Calculated properties

| formula | symmetry | system | lab value | method | theoretical band gap E_g [eV] |
|---|---|---|---|---|---|
| W4Al3 | I4/mmm | - | - | DFT (r2SCAN) | 0.00 |
| CaLaTi2O6 | R32 | - | - | hybrid DFT (HSE06) | 0.00 |
| WSeTe | Pm | - | - | DD-RSH-CAM | 1.46 |
| NaTaO2 | P6_3/mmc | - | - | HISS | 2.77 |
| Mg2BN2Br | C2/c | - | - | B3LYP | 5.01 |
| MnPtBr6 | R-3 | - | - | DFT (r2SCAN) | 1.10 |
| Sr2AlAsO6 | Fm-3m | - | - | DD-r2SCANH | 4.57 |
| MgZn2S3 | P3m1 | - | - | DD-r2SCANH | 4.17 |
| AgZnAlSe3 | Cm | - | - | DFT-PBEsol | 0.53 |
| Co2AsPO8 | P-1 | - | - | HSE06+D3(BJ) | 4.30 |
| SrPtSn2Si | I4mm | - | - | HSE12s | 0.00 |
| CsAcF4 | P4/mmm | +2% uniaxial strain along [001] | - | DFT-PBEsol | 6.04 |
| Ta3NbRh4In2 | Amm2 | +0.8% biaxial strain in the (010) plane | - | WC | 0.00 |
| Hf2Pt2TlSb | I-42d | - | - | revPBE0 | 1.70 |
| CaMgSi | F-43m | - | CaMgSi (Pnma): band gap = 0.26 eV (photoemission) | PBEsol+D3(BJ)+SOC | 0.63 |
| TlInSeCl6 | I-4 | -1.6% uniaxial strain along [001] | - | rev-vdW-DF2 | 2.15 |